Computed values

Calculations on ClHLi2 [R-3m] ([1-100] axis strained by +3%, remaining dimensions unchanged) with PBE0@PBE yield a calculated smallest direct gap of 5.641 eV. With r²SCAN, we obtain for CdO6Sn2Zn [R3] (under uniaxial strain of -0.5% in the [11-20] direction) a calculated smallest direct gap of 2.006 eV. With HSE06@PBE, we obtain for a two-dimensional structure of Sb2SeTe2 (biaxial in-plane strain ε = +1%) a calculated smallest direct gap of 1.211 eV. With HSE06@PBE, we obtain for GeO8Si3 [Pmmm] (under biaxial strain of +2.4% in the (001) plane, other dimensions fixed) a calculated smallest direct gap of 5.223 eV. Calculations on alpha-Ga2O3 (under uniaxial strain of -1.2% in the [11-20] direction) with GGA-PBEsol yield a calculated smallest direct gap of 2.974 eV. Experimentally, unstrained Ga2O3 (corundum, R-3c) has a smallest direct gap of 5.32 eV. Calculations on O4ScTa [Pnc2] with r²SCAN+rVV10 yield a calculated smallest direct gap of 4.138 eV. With HSE06@PBE, we obtain for Ge3N8Si3 [Pm] a calculated smallest direct gap of 4.910 eV. Calculations on HfO8Zr3 [P-4m2] (under biaxial strain of +2.25% in the (100) plane, other dimensions fixed) with r²SCAN yield a calculated smallest direct gap of 4.593 eV. With revTPSS, we obtain for Ga2In2S3Se [P3m1] a calculated smallest direct gap of 0.932 eV. Calculations on In2AlP3 [I-4m2] with PBE0@PBE yield a calculated smallest direct gap of 2.676 eV. Calculations on CaMoO6Sr2 [Fm-3m] (at 4.5 gigapascals) with GGA-PBEsol yield a calculated smallest direct gap of 2.123 eV. Experimentally, CaMoO6Sr2 (P21/c) at ambient pressure has a band gap of 2.7 eV (powder, diffuse reflectance). With HSE06@PBE, we obtain for Au3S2TaTe2 [Cmm2] a calculated smallest direct gap of 1.980 eV. Calculations on Sc2InGaN4 [P21/m] (-2.4% biaxial strain in the (001) plane, other dimensions held) with GGA-PBEsol yield a calculated smallest direct gap of 1.301 eV. With GGA-PBEsol, we obtain for AlN [P63/mmc] a calculated smallest direct gap of 5.083 eV. Experimentally, AlN (F-43m) has a smallest direct gap of 5.93 eV (film, spectroscopic ellipsometry). Calculations on C2SiZr [P3m1] with PW91 (remark: doubtful: the gap is so narrow that the bands may be crossed or inverted) yield a calculated smallest direct gap of 0.413 eV. With HSE06@PBE, we obtain for O6SnSr2Zr [P4mm] a calculated smallest direct gap of 4.793 eV. With PBEsol+U, we obtain for GeLi8O8Ti [Amm2] a calculated smallest direct gap of 4.334 eV. Calculations on Al3BiO6 [Cm] with HSE06@PBE yield a calculated smallest direct gap of 2.686 eV. With GGA-PBE, we obtain for AlLuO3 [P6_3/mmc] a calculated smallest direct gap of 3.965 eV. Calculations on rhombohedral perovskite AlLaO3 ((0001) in-plane biaxial strain of +1%) with LDA yield a calculated smallest direct gap of 3.989 eV. In the lab, unstrained AlLaO3 (R-3c) shows a band gap of 5.6 eV (single crystal, optical measurement). With HSE06, we obtain for CdCu4S8Sn2Zn [P-42m] ((001) in-plane biaxial strain of +1%) a calculated smallest direct gap of 1.063 eV. Calculations on Bi2KLiO6 [R3] with HSE06@PBE yield a calculated smallest direct gap of 0.970 eV. With GGA-PBEsol, we obtain for LiGaO2 [Pna21] (-1.5% uniaxial strain along [010]) a calculated smallest direct gap of 3.281 eV. Experimentally, unstrained LiGaO2 (Pna21) has a band gap of 5.6 eV (powder, optical band gap). With LDA, we obtain for a two-dimensional structure of ReS4V a calculated smallest direct gap of 1.483 eV.